First-principles data

We ran r²SCAN+rVV10 on the (11-20) surface of BaCaNi4Ge2 (P-6m2) (8.1 Å film) (remark: doubtful: it includes the strain energy of another functional's geometry) and found that its E_surf is 1.37 J m⁻².
We ran EAM (force field) on Ti4NiCu (P4/mmm) (remark: doubtful: it relaxed to a cell whose proportions differ from the given one's by over 8%) and found that its Voigt–Reuss–Hill shear modulus is 37.14 GPa, its Young's modulus E in the Hill approximation is 100.5 GPa, its C11 is 128.6 GPa, its C12 is 104.2 GPa, its C13 is 108.3 GPa and its C33 is 131.4 GPa.
We ran GGA-PBEsol on a neutral scandium-on-germanium antisite defect in scandium iron germanide (ScFeGe) (P4/nmm, No. 129) (24-atom host supercell, chemical potentials taken from the elemental phases) and found that its energy of formation is 2.79 eV.
When intermetallic Mg₂Y (I4₁/amd, No. 141) is calculated with GGA-PBEsol, the formation energy per atom is -0.04 eV per atom. In experiments on Mg2Y (P63/mmc), the formation enthalpy is -36.01 kJ/mol, or -0.1244 eV/atom (calorimetry).
When Cl substituting for S in Na2HSI (P21/m) (1 in 8) is calculated with r²SCAN+D3(BJ)-ATM, the net spin magnetisation per cell is 1 μ_B.
When intermetallic Ti₅Rh₄Pd (P4/mmm, No. 123) is calculated with PET-MAD-S 1.6 (machine-learned potential), the formation energy per atom is -0.74 eV per atom.
We ran HSE06 hybrid DFT on the (10-10) surface of AgAlO2 (P63/mmc) (10.0 Å film) and found that its calculated Eg^dir is 3.460 eV.
When Si substituting for Ga in Sc3GaN4 (C2/m) (1 in 4) is calculated with r2SCAN meta-GGA, the substitution energy is -0.01 eV.
When a bismuth substitutional on antimony in CuSbS (Pnma, No. 62) (1 out of 8) is calculated with r²SCAN+D3(BJ), the substitution energy is 0.15 eV.
We ran GGA-PBEsol on the (10-10) surface of Pd2AuAgSn4 (P-3m1) (10.8 Å film) and found that its E_surf is 0.90 J m⁻².
When a titanium substitutional on gallium (site 3 of 3) in gallium aluminum arsenide (Ga₇AlAs₈) (R3, No. 146) (1 out of 14) is calculated with r2SCAN meta-GGA, the lattice parameter along the a axis is 9.899 angstrom, the c-axis length is 11.98 angstrom, the average distance from the dopant site to its 4 nearest neighbors is 2.534 angstrom and the volume change per atom is 0.390 %.
We ran GGA-PBEsol on TiMnPd6Zn8 (I4/mmm) (remark: doubtful) and found that its net spin moment is 0.15 μB/atom.